Relaxed structures from a DFT study of 3C-SiC (F-43m) with Mg on 3.12% of the Si sites (1.5×10²¹ cm⁻³); periodic array of neutral dopants, at the undoped r2SCAN lattice

They can include metastable forms, forms that only their symmetry keeps from distorting, and reference structures, such as a clean host or a free molecule. Many lattices were held, and may come from another functional.

A doped cell (32 C, 1 Mg and 31 Si atoms, net moment 2 μB), relaxed in r2SCAN on the undoped crystal's lattice:
64
Lattice="8.7134 0 0 0 8.7134 0 0 0 8.7134" pbc="T T T"
Si 2.189 2.192 0
Si 6.52 6.524 0
C 5.441 1.092 1.089
C 3.28 3.284 1.092
C 7.621 3.271 1.089
C 1.089 5.445 1.089
C 5.429 5.432 1.092
C 3.267 7.624 1.088
C 1.207 1.212 1.208
C 7.5 7.505 1.208
Si 2.188 0.004 2.188
Si 0 2.192 2.189
Si 4.355 2.181 2.178
Si 2.178 4.359 2.178
Si 6.531 4.357 2.178
Si 4.353 6.535 2.178
Si 8.709 6.524 2.189
Si 6.52 8.712 2.189
C 3.28 1.095 3.281
C 7.621 1.092 3.268
C 1.092 3.284 3.281
C 5.443 3.269 3.267
C 3.266 5.446 3.267
C 7.617 5.432 3.28
C 1.088 7.624 3.268
C 5.429 7.62 3.281
Si 4.355 0.001 4.355
Si 8.711 0.001 4.355
Si 2.178 2.181 4.356
Si 6.532 2.181 4.354
Si 4.355 4.358 4.355
Si 8.712 4.358 4.355
Si 2.178 6.535 4.354
Si 6.531 6.535 4.356
C 1.089 1.091 5.442
C 5.429 1.095 5.429
C 3.266 3.269 5.443
C 7.617 3.284 5.429
C 1.092 5.432 5.429
C 5.443 5.446 5.443
C 3.28 7.621 5.429
C 7.621 7.624 5.442
Si 6.52 0.002 6.52
Si 4.354 2.181 6.532
Si 8.71 2.193 6.52
Si 2.178 4.357 6.532
Si 6.532 4.359 6.532
Si 0.001 6.523 6.521
Si 4.355 6.534 6.532
Si 2.189 8.712 6.521
C 7.499 1.214 7.499
C 1.207 7.505 7.501
C 3.268 1.091 7.621
C 1.089 3.271 7.621
C 5.429 3.283 7.618
C 3.281 5.432 7.618
C 7.621 5.444 7.621
C 5.441 7.624 7.621
Si 4.354 0.001 8.711
Mg 8.712 0.001 8.71
Si 6.52 2.192 8.711
Si 4.354 4.358 8.712
Si 8.712 4.358 8.711
Si 2.188 6.524 8.709
